Formula	Space group	Case	Functional	Result	observed
Ca4GeTe2S3	C2	uniaxial [100] strain of -0.8%	TASK	calculated minimum direct band gap 2.909 eV	-
LuAlB2O6	R-3	-	HSE06	calculated minimum direct band gap 7.870 eV	-
Sb2S3	R-3c	under 1.5 GPa	GLLB-SC	calculated minimum direct band gap 1.920 eV	Sb2S3 (Pnma) at ambient pressure: smallest direct gap 1.72 eV (single crystal, direct, optical absorption)
ZnGa2O4 spinel	-	uniaxial ε_[001] = +1.6%, ε⊥ = 0	GLLB-SC	calculated minimum direct band gap 4.664 eV	-
Au5FCl4	I4/mmm	-	PBEsol	calculated minimum direct band gap 1.276 eV	-
CaBeP2Te3Se3	P1	-	HSE06+D3	calculated minimum direct band gap 1.765 eV	-
paraelectric LiTaO3	-	+6.75% shear, axes [0001] and [1-100]	rVV10	calculated minimum direct band gap 3.279 eV	unstrained LiTaO3 (R3c): smallest direct gap 4.9 eV (298 K)
BaSc2Al2O7	P6_3/m	under 4.5 GPa	HSE06	calculated minimum direct band gap 6.530 eV; modulus of rigidity (Hill average) 73.21 GPa; VRH Young's modulus 190.7 GPa; elastic stiffness constant C11 260.3 GPa; elastic stiffness constant C12 125.8 GPa; elastic stiffness constant C13 94.58 GPa	-
powellite (CaMoO4)	-	+0.8% (100) biaxial strain	HSE06	calculated minimum direct band gap 5.040 eV; mh* (harmonic average over directions) 2.143 m_e; ΔE vs. the undeformed cell 0.526 meV/atom; mean in-plane stress (negative in compression) 1.081 GPa	unstrained CaMoO4 (I41/a): band gap 4.76 eV (single crystal, optical absorption edge)
Cs3SF	Pm-3m	-	evGW@r²SCAN	calculated minimum direct band gap 4.508 eV	-
BaNiF6	R-3m	+4.5% (0001) biaxial strain, out-of-plane dimension fixed	DD-r²SCANH	calculated minimum direct band gap 6.274 eV	-
RbPbBi	P63mc	-	LDA	calculated minimum direct band gap 0.399 eV	-